First-principles data

Calculations on C6H4Br2S (P21/c) (at 1.5 GPa) with RS-DDH yield a theoretical E$_{g}$ of 4.19 eV.

Calculations on TaPt$_{4}$S$_{7}$Se$_{3}$ (P3m1, trigonal) ([1$\bar{1}$00], [0001] shear strain component = +6.75%) with HSE06+D3(BJ) yield a theoretical E$_{g}$ of 0.00 eV.

With HSE06@PBE, we obtain for Ba$_{2}$LaSbO$_{6}$ (R$\bar{3}$, rhombohedral) (-1% (0001) biaxial strain) a theoretical E$_{g}$ of 6.03 eV.

Calculations on hexagonal WO3 (P6/mmm) (+1% biaxial strain in the (11-20) plane) with DFT (PBEsol) yield a theoretical E$_{g}$ of 0.54 eV. Experiment gives WO3 (hexagonal, P6/mmm) an optical gap of 3.17 eV (nanostructure, hydrothermal nanosheet film grown with 20% ethanol, UV-Vis Tauc plot).

Calculations on carbon disulphide (CS$_{2}$) (Pnma, orthorhombic) with MGGAC yield a theoretical E$_{g}$ of 3.84 eV.

Calculations on Hf$_{4}$Pd$_{5}$In (P4/mmm, tetragonal) with AM05 yield a theoretical E$_{g}$ of 0.00 eV.

With DFT (r2SCAN), we obtain for La₂Cu₂AlInGa₄ (Pmm2) (constrained to the La₂Au₂AlInGa₄ lattice) a theoretical E$_{g}$ of 0.00 eV.

Calculations on Ca$_{2}$V$_{3}$O$_{8}$ (C2/m, monoclinic) ((001) biaxial strain, ε$_{∥}$ = +1.5%, ε$_{⊥}$ = 0) with HISS yield a theoretical E$_{g}$ of 3.80 eV.

Calculations on TaPtSi (Pnma) with HSE12 yield a theoretical E$_{g}$ of 0.00 eV.

With r2SCAN+rVV10, we obtain for PtTaNbTe6 (Cm) (+3% biaxial strain in the (001) plane, other dimensions held) a theoretical E$_{g}$ of 0.00 eV.

Calculations on ordered RuAsTe$_{0.5}$Se$_{0.5}$ (P$\bar{1}$, triclinic) (at 2 GPa) with hybrid DFT (HSE06) yield a theoretical E$_{g}$ of 1.61 eV.

With evGW0@r2SCAN, we obtain for scandia (Sc$_{2}$O$_{3}$) (Pbca, orthorhombic) a theoretical E$_{g}$ of 6.48 eV. Measurements on Sc2O3 (Ia-3) find a band gap of 5.7 eV.

With r2SCAN+rVV10, we obtain for Mo3Se2S2Te2 (Cm) (at 1.5 GPa) a theoretical E$_{g}$ of 0.69 eV.

Calculations on PtZn8 (I4/mmm) (on the lattice of PtAu8) with hybrid DFT (HSE06) yield a theoretical E$_{g}$ of 0.00 eV.

With hybrid DFT (HSE06), we obtain for HfNbSe$_{2}$Te$_{2}$ (C2/m, monoclinic) (+1% (100) biaxial strain) a theoretical E$_{g}$ of 0.00 eV.

With hybrid DFT (HSE06), we obtain for Li$_{2}$CdSiS$_{2}$Se$_{2}$ (Fmm2, orthorhombic) a theoretical E$_{g}$ of 2.96 eV.

Calculations on Ti$_{4}$ZnRh (P4/nmm, tetragonal) (uniaxially strained by -0.75% along [110]) with DFT (PBEsol) yield a theoretical E$_{g}$ of 0.00 eV.

Calculations on Sr$_{3}$Fe$_{2}$O$_{5}$ (Cmmm, orthorhombic) with DFT (r2SCAN) yield a theoretical E$_{g}$ of 0.00 eV.

Calculations on ordered W$_{0.5}$Mo$_{0.5}$S$_{0.5}$SeTe$_{0.5}$ (P3m1, trigonal) (-2% (0001) biaxial strain) with rev-vdW-DF2 yield a theoretical E$_{g}$ of 0.00 eV.

With hybrid DFT (HSE06), we obtain for TaCr7 (I4/mmm) (at 6 GPa) a theoretical E$_{g}$ of 0.00 eV.

With OFR2, we obtain for ordered In$_{2.5}$Ga$_{0.5}$S$_{4}$ (I$\bar{4}$, tetragonal) a theoretical E$_{g}$ of 0.00 eV.

With DFT (r2SCAN), we obtain for ordered Cs$_{0.25}$Rb$_{0.25}$K$_{0.5}$SrBi (I4mm, tetragonal) a theoretical E$_{g}$ of 1.05 eV.

Calculations on ordered RbTe$_{0.75}$Se$_{0.25}$ (Pm, monoclinic) ((001) biaxial strain, ε$_{∥}$ = +3%, ε$_{⊥}$ = 0) with DFT (r2SCAN) yield a theoretical E$_{g}$ of 1.24 eV.

Calculations on LiAlSe2 (Cm) with DSH yield a theoretical E$_{g}$ of 2.30 eV. Measurements on LiAlSe2 (Pna21) find a band gap of 3.6 eV (powder, optical band gap).